Calculated properties

Compound & Space group & Method & Volume per atom [Å3/atom] & measured \\
\hline
LiHgAlF$_{6}$ & P$\bar{3}$1c, no. 163 & r²SCAN & 12 & - \\
BaI$_{3}$Br & Cm, no. 8 & r²SCAN+rVV10 & 42 & - \\
ordered Sr$_{0.75}$Ca$_{0.25}$ & P6$_{3}$/mmc, no. 194 & r²SCAN & 53 & - \\
Zr$_{2}$CCl$_{2}$ & R$\bar{3}$m, no. 166 & r²SCAN+rVV10 & 18 & - \\
MgMo$_{3}$N$_{4}$ & R$\bar{3}$m, no. 166 & r²SCAN & 10 & - \\
Cs$_{4}$HgTeF$_{4}$ & P3m1, no. 156 & rev-vdW-DF2 & 29 & - \\
scheelite-type silver pertechnetate & - & r²SCAN+rVV10 & 13 & volume = 13.84 Å³/atom (100 K, diffraction) \\
Li6BeO4 & Cmcm & r²SCAN & 8 & - \\
LaIrP & P213 & r²SCAN & 21 & - \\
AgNO$_{3}$·H$_{2}$O & C2, no. 5 & r²SCAN+D4 & 11 & - \\
PdCd & P4/mmm & r²SCAN & 17 & volume = 16.64 Å³/atom (diffraction) \\
CuInSiTe$_{4}$ & I$\bar{4}$, no. 82 & r²SCAN+rVV10 & 30 & - \\
MgCN$_{2}$ (magnesium cyanamide) & R$\bar{3}$m, no. 166 & HSE06 & 11 & - \\
PdPtGe2Se2 & P21 & r²SCAN+rVV10 & 18 & - \\
La$_{2}$PSe & R$\bar{3}$m, no. 166 & r²SCAN+rVV10 & 28 & - \\
BaPtGa & Pnma, no. 62 & PBE & 27 & - \\